rock salt OSr, (110) surface plane, 9.0 Å film by PBEsol -> calculated energy gap 1.71 eV; vs measured: bulk OSr (Fm-3m): band gap = 6.0 eV
zinc-blende AlP (F-43m), (110) surface, 3.9 Å film by RPBE+D3 -> calculated energy gap 2.29 eV; vs measured: bulk AlP (zincblende, F-43m): band gap = 2.45 eV (298 K, indirect)
tetragonal CsF$_{2}$H (No. 140) by HSE06@PBE -> calculated energy gap 8.83 eV
rock-salt AlAs (Fm-3m), (001) surface, 10.5 Å film by PBEsol -> calculated energy gap 0.00 eV; vs measured: bulk AlAs (zinc blende, F-43m): band gap = 2.1 eV (photoresponse of surface barrier contact)
monoclinic Al$_{5}$AsGaPSb$_{4}$ (No. 6) by HSE06@PBE -> calculated energy gap 1.05 eV
Na3Li3Cl4Br2 (C2/m) by GW (G0W0@PBE) -> calculated energy gap 7.56 eV
HfSnS2Se2 (Pm) by HSE06 -> calculated energy gap 0.25 eV
orthorhombic C$_{5}$Ta$_{3}$W$_{2}$ (No. 71) by PW91 -> calculated energy gap 0.00 eV
antifluorite Na$_{2}$Se, (110) surface plane, 14.5 Å film by HSE06@PBE -> calculated energy gap 2.78 eV
tetragonal PdPtSb$_{2}$Sc$_{2}$ (No. 115) by PBEsol -> calculated energy gap 0.29 eV
CsCl-type AlCo by r2SCAN -> calculated energy gap 0.00 eV; vs measured: band gap = 0 eV (metallic, no gap)
cubic B$_{3}$H$_{3}$K (No. 225) by PBE -> calculated energy gap 4.94 eV